Simulation summary

Ag2HgGeSe2Te2 [P1], P1 order with 67% unlike pairs
functional: DFT-PBEsol
theoretical band gap: 0.00 eV

KSeO$_{4}$ [P-1]
functional: DSH
theoretical band gap: 9.12 eV

K2MnGeF6 [R-3], +2% biaxial strain in the (0001) plane
functional: DFT-HSE06
theoretical band gap: 4.13 eV

PdCo$_{2}$PtGe$_{2}$ [Amm2], pressure: 3 GPa
functional: HSE12s
theoretical band gap: 0.00 eV

Mg$_{3}$ScTe$_{4}$ [Cmmm]
functional: DFT-HSE06
theoretical band gap: 0.00 eV

MgPb$_{4}$SSe$_{4}$ [I4/m], +1% (001) biaxial strain
functional: DFT-r2SCAN
theoretical band gap: 1.20 eV

rhombohedral perovskite LaAlO$_{3}$, -1% (10-10) biaxial strain
functional: DFT-HSE06
theoretical band gap: 5.16 eV
lab value: unstrained LaAlO3 (R-3c): band gap = 5.6 eV (single crystal, optical measurement)

CuGeSiP$_{3}$ [Cm], -2.25% (100) biaxial strain
functional: DFT-HSE06
theoretical band gap: 0.00 eV